Simulation summary

## (100) AlTiLaGe$_{2}$ surface [I$\bar{4}$m2], thickness t = 8.1 Å
GGA-PBEsol results
surface energy per unit area: 1.51 J m-2

## BaPbI, neutral I vacancy in a sheet, 24-atom cell
HSE06 results
remark: doubtful
total magnetic moment per cell: 1 μB

## Na$_{2}$KAsS$_{4}$ [I$\bar{4}$2m], neutral As on the Na site (As$_{\mathrm{Na}}$), 32-atom supercell, elemental reference states
SevenNet-l3i5 (machine-learned potential) results
E$_{form}$: 2.46 eV

## (10$\bar{1}$0) Ga$_{3}$Co$_{2}$Ti$_{3}$ surface [P$\bar{6}$2m], thickness t = 22.8 Å
GGA-PBEsol results
E$_{vac}$ − E$_{F}$: 4.10 eV

## PtHfS$_{4}$ [C2/m]
LDA results
m$_{h}$* (harmonic average over directions): 0.494 m_e

## ZnPd$_{2}$Mg [I4/mmm], neutral Mg on the Zn site (Mg$_{\mathrm{Zn}}$), supercell of 32 atoms
GGA-PBEsol results
electronic DOS in a window of about ±0.4 eV centered on the Fermi energy: 0.253 states/eV per atom

## Y3ScIr4 [P4/mmm]
PET-OMat-S (machine-learned potential) results
B$_{0}$: 136 GPa

## Ag2SnTiS4 [Pmn21], (010) surface, 13.1 Å film
MVS results
EA: 4.34 eV

## In$_{7}$CdP$_{4}$As$_{3}$Sb [P1], far configuration
OFR2 results
remark: doubtful: it includes the strain energy of another functional's geometry
energy of the pair relative to the two isolated defects: 0.297 eV

## L10 PtCo
GGA-PBEsol results
electronic DOS in a window of about ±0.4 eV centered on the Fermi energy: 1.171 states/eV per atom
spin polarization near E$_{F}$: -53.83 %
largest single-site spin moment (m$_{max}$): 1.864 μB
expt.: ordered moment 1.7 μB (for Co, on a powder)

## (100) SnScSr surface [P4/nmm], thickness t = 11.9 Å
WC results
remark: doubtful: it includes the strain energy of another functional's geometry
surface energy per unit area: 0.93 J m-2

## Hf2ZrC2N [P-3m1], (10-10) surface, 5.6 Å film
r²SCAN+SOC results
electronic DOS in a window of about ±0.2 eV centered on the Fermi energy: 0.527 states/eV per atom

## SrSnGeO5 [C2/c], Bi substituting for Ge, 1 in 4
r²SCAN results
total magnetic moment per cell: 1 μB
largest single-site spin moment (m$_{max}$): 0.222 μB

## Mo$_{3}$NbS$_{7}$Se [Pm]
r²SCAN+D3(BJ) results
lattice parameter a: 5.600 Å
lattice parameter b: 3.232 Å
unit-cell edge length c: 12.28 Å

## MoTiS$_{2}$Se$_{2}$ [P3m1], substitutional Br impurity at the S site (Br$_{\mathrm{S}}$) (next to 3 Ti), 1-in-8 replacement
HISS results
electronic DOS in a window of about ±0.4 eV centered on the Fermi energy: 0.191 states/eV per atom

## CaMg2Ir [Cmcm]
r²SCAN+SOC results
electronic DOS in a window of about ±0.2 eV centered on the Fermi energy: 0.423 states/eV per atom